First-principles data

| crystal | symmetry | case | lab value | theory | remark | result |
|---|---|---|---|---|---|---|
| Zr3CN2 | I4/mmm | O atom occupying a N lattice site, 25% O | - | DFT (r2SCAN) | - | density of states within about 0.4 eV of the Fermi energy 0.270 states/eV per atom |
| Ru2GeSi | P4/mmm | - | - | PET-OMat-S (machine-learned potential) | - | average volume per atom 13 A^3/atom |
| MgCdZnO3 | P3m1 | N atom occupying an O lattice site (site 5 of 6), 1 in 18 | - | SevenNet-0 (machine-learned potential) | - | substitution energy E_sub 4.5 eV |
| C | Fd-3m | (110) surface, 10.1 Å film, hydrogen-capped | - | revPBE+D3(BJ) | - | E_vac − E_CBM 0.9 eV |
| ordered TiSe0.5S0.5 | Imm2 | (100) surface, 10.0 Å film | - | DFT (r2SCAN) | doubtful: it includes the strain energy of another functional's geometry | specific surface energy 1.4 J/m^2 |
| molybdenum diboride | P6_3/mmc | - | - | DFT-PBE | - | density of states within about 0.4 eV of the Fermi energy 0.276 states/eV per atom |
| Ca2LiAl3 | C2/m | - | - | DFT-PBEsol | doubtful | formation energy referenced to the Fd-3m phases of CaAl2 and CaLi2 -2.136 meV/atom |
| t-zirconium oxide | - | - | volume = 11.16 Å³/atom (diffraction) | SevenNet-0 (machine-learned potential) | - | average volume per atom 12 A^3/atom |
| ordered Cs0.5Li1.5S | P-3m1 | As atom occupying a S lattice site, 1 in 12 | - | DFT (r2SCAN) | doubtful | cell length a 5.900 Å; length of lattice vector c 6.557 Å; ΔV/V (per-atom volumes) 2.241 % |
| barium lithium fluoride | Pm-3m | neutral F self-interstitial, 40-atom cell, from the pure elements | - | DFT (r2SCAN) | - | E_f 1.6 eV |
| TaWMo | Fmm2 | (010) surface, 9.2 Å film | - | DFT-PBE | - | mean NN distance 2.735 Å; distance between the top and bottom atomic planes of the slab 6.974 Å; minimum interatomic distance 2.705 Å |
| Mg3Cd4Hg2Zn3S12 | P31m | - | - | PET-MAD-S 1.6 (machine-learned potential) | - | G_VRH 19.13 GPa; E_Hill 51.96 GPa; highest Γ-point phonon frequency of the simulation cell 374.7 1/cm; formation energy referenced to the P3m1 phases of MgCd2ZnS4 and MgHg2ZnS4 0.215 meV/atom |
| HfSeTe | P-6m2 | - | - | r²SCAN+rVV10 | - | density of states within about 0.4 eV of the Fermi energy 0.305 states/eV per atom |
| KO3Br | R3m | (11-20) surface, 8.9 Å film | - | DFT-PBEsol | - | E_vac − E_CBM 2.4 eV |
| Zr2VN3 | P-3m1 | - | - | PET-OMat-S (machine-learned potential) | - | incompressibility 236 GPa |
| SiGeN2O | P2_1 | - | - | DFT (r2SCAN) | - | average volume per atom 13 A^3/atom |
| GaTeCl | Pnnm | two-dimensional structure, 2 layers | - | PBE+D3(BJ) | - | E_vac − E_VBM 6.5 eV |
| ordered Cd0.8Hg0.2S | Cm | neutral S vacancy (site 2 of 5), 30-atom cell | - | DFT-PBE | - | calculated widest gap in the density of states around EF 1.350 eV; calculated HOMO-LUMO gap 1.350 eV |
| TaNbCN | Pm | - | - | PET-MAD-S 1.6 (machine-learned potential) | - | incompressibility 259 GPa |
| Ti2VN3 | I4/mmm | (110) surface, 8.3 Å film | - | DFT-PBEsol | - | specific surface energy 1.4 J/m^2 |
| GaAlNAs | P3m1 | (11-20) surface, 3.6 Å film | - | PW91 | - | calculated direct band gap 2.320 eV |
| Sn4Se5S3 | Cm | sheet, 3 layers | - | PBE+D3(BJ) | - | cleaving energy 0.4 J/m^2 |
| HfZr2N3 | Immm | (010) surface, 6.8 Å film | - | DFT-PBEsol | - | density of states within about 0.2 eV of the Fermi energy 0.322 states/eV per atom |
| ordered AlP0.2As0.6Sb0.2 | Imm2 | - | - | PET-MAD-S 1.6+D3(BJ) (machine-learned potential) | without LO-TO splitting | highest optical phonon frequency at Γ 426 1/cm |